First-principles data

According to DFT (LDA), Se on the S site in AgCu2S4Ti [I-42m] (1 in 16) has a DOS within ~0.4 eV of E_F of 0.625 states/eV per atom.
At the BEEF-vdW level, Nb2V4MoMn [Cmmm] shows a DOS within ~0.4 eV of E_F of 1.055 states/eV per atom.
At the optB86b-vdW level, TaAl2 [Pnma] shows a DOS within ~0.4 eV of E_F of 0.401 states/eV per atom.
According to r2SCAN+D3(BJ)-ATM, Mg on the In site (6-fold site) in InSr2 [P31m] (1 in 9) has a DOS within ~0.4 eV of E_F of 0.883 states/eV per atom.
According to DFT (r2SCAN), Sn on the Si site in LaRhSi [P213] (1 in 8) has a DOS within ~0.4 eV of E_F of 0.423 states/eV per atom.
According to hybrid DFT (HSE06), Hf on the Zr site (11-fold site) in AuBi2Zr6 [P31m] (1 in 18) has a DOS within ~0.4 eV of E_F of 0.511 states/eV per atom.
At the DFT-PBEsol level, TaWMo2 [P4/mmm] shows a DOS within ~0.4 eV of E_F of 0.475 states/eV per atom.
According to hybrid DFT (HSE06), neutral Zn on the vanadium site in VZn7 [Fm-3m] (32-atom cell) has a DOS within ~0.4 eV of E_F of 0.277 states/eV per atom, a spin polarisation in the vicinity of the Fermi level of -17.56 % and a highest spin moment of any atom of 2.557 Bohr magnetons.
According to vdW-DF-cx, Heusler AlMn2V [Fm-3m] (remark: doubtful) has a DOS within ~0.4 eV of E_F of 0.718 states/eV per atom, a spin polarisation in the vicinity of the Fermi level of -73.33 % and a highest spin moment of any atom of 1.311 Bohr magnetons. Experimentally, it has an ordered moment of 1.5 μB (for Mn, give or take 0.3, by neutron diffraction).
At the DFT (r2SCAN) level, a neutral V vacancy (site 1 of 3) in V5Cr [Cmmm] (24-atom cell) shows a DOS within ~0.4 eV of E_F of 1.369 states/eV per atom.
At the hybrid DFT (HSE06) level, Ta on the Sn site in delta-AuSn (1 in 16) shows a DOS within ~0.4 eV of E_F of 0.348 states/eV per atom.
At the DFT-PBEsol level, As on the Si site (5-fold site) in FeLaSi2 [Cmcm] (1 in 16) shows a DOS within ~0.4 eV of E_F of 0.609 states/eV per atom.
According to hybrid DFT (HSE06), a neutral vacant Zr site (site 2 of 2) in C3Hf4N3Zr2 [Pmm2] (24-atom cell) has a DOS within ~0.4 eV of E_F of 0.106 states/eV per atom.
At the DFT-PBEsol level, Zr on the Sc site (11-fold site) in Pt2Sc4Zn [R-3m] (1 in 16) shows a DOS within ~0.4 eV of E_F of 0.762 states/eV per atom.
At the hybrid DFT (HSE06) level, a neutral Fe vacancy (next to 8 Co) in Fe3Co4 [R-3m] (28-atom cell) shows a DOS within ~0.4 eV of E_F of 0.279 states/eV per atom, a spin polarisation in the vicinity of the Fermi level of -33.12 %, a net spin magnetization integrated over the cell of 62.08 Bohr magnetons and a highest spin moment of any atom of 3.197 Bohr magnetons.
According to rSCAN, BCaRu2Sn2 [P4/mmm] has a DOS within ~0.4 eV of E_F of 0.327 states/eV per atom.
According to DFT (LDA), a neutral B interstitial in Y3GeTe2 [P-3m1] (24-atom cell) has a DOS within ~0.4 eV of E_F of 0.379 states/eV per atom.
At the DFT (r2SCAN) level, Au4MnNi6Pd [Pmm2] shows a DOS within ~0.4 eV of E_F of 0.944 states/eV per atom, a spin polarisation in the vicinity of the Fermi level of -59.02 % and a highest spin moment of any atom of 3.741 Bohr magnetons.
According to HISS, Gd on the Y site in yttrium hexaboride [Pm-3m] (1 in 8) has a DOS within ~0.4 eV of E_F of 0.105 states/eV per atom, a spin polarisation in the vicinity of the Fermi level of -0.43 %, a net spin magnetization integrated over the cell of 7.047 Bohr magnetons and a highest spin moment of any atom of 7.051 Bohr magnetons.
At the DFT-PBEsol level, In15Pd16Ta [Fm-3m] shows a DOS within ~0.4 eV of E_F of 0.432 states/eV per atom.
At the DFT (LDA) level, As on the Ga site in niobium gallium carbide MAX phase (1 in 8) shows a DOS within ~0.4 eV of E_F of 0.443 states/eV per atom.
At the DFT (r2SCAN) level, a neutral vacant Al site (8-fold site) in Al3NiRh2 [P4/mmm] (24-atom cell) shows a DOS within ~0.4 eV of E_F of 0.320 states/eV per atom.
At the DFT (r2SCAN) level, spinel MgO4Ti2 shows a DOS within ~0.4 eV of E_F of 0.591 states/eV per atom.
According to HISS, Cl substituting for S in Pd3S4 [Fd-3m] (1 in 32) has a DOS within ~0.4 eV of E_F of 0.252 states/eV per atom.